First-principles data

Crystal & Space group & Case & measured & Functional & Remark & Result \\
\hline
monoclinic Pt$_{4}$Zn$_{3}$Ga$_{3}$ & P2/m & +1.6% equibiaxial strain in (001) & - & PET-OMAD-S (machine-learned potential) & - & average volume per atom 16.2 Å³ per atom \\
tetragonal ordered Cs$_{0.5}$Na$_{0.5}$PbI$_{3}$ & P4/mmm & - & - & DFT-PBEsol & - & heat of formation -1.00 eV per atom \\
tetragonal ordered CaHf$_{0.5}$Zr$_{0.5}$O$_{3}$ & P4/mmm & - & - & DFT-PBE & without LO-TO splitting & maximum zone-center phonon frequency (no LO-TO splitting) 800 cm^-1 \\
monoclinic ordered MoSi$_{0.5}$Ge$_{1.5}$ & Pm & +3% equibiaxial strain in (001) & - & DFT-r2SCAN & - & maximum distance from Si to its first-shell neighbors 3.089 Å; strain component in the direction normal to (001) -1.373 % \\
hexagonal Y$_{3}$NTe$_{3}$ & P$\bar{6}$2m & - & - & DFT-r2SCAN & doubtful: it includes the strain energy of another functional's geometry & heat of formation -1.65 eV per atom \\
monoclinic TiReS$_{2}$Se$_{2}$ & Pm & - & - & DFT (LDA) & doubtful: it includes the strain energy of another functional's geometry & heat of formation -0.77 eV per atom \\
B20 RuGe & P213 & +2% biaxial strain in the (111) plane, other dimensions held & unstrained RuGe (B20 cubic, P213): band gap 0.15 eV (ceramic, electrical resistivity) & GW (G₀W₀@PBE) & doubtful: the step to a band edge, which was taken from another method's bands, may not hold here & calculated band gap E$_{g}$ 0.22 eV \\
monoclinic InHgAsS$_{3}$ & Cc & - & - & PBE0@PBE & - & calculated smallest valence-to-conduction band gap at the same k-point 2.176 eV \\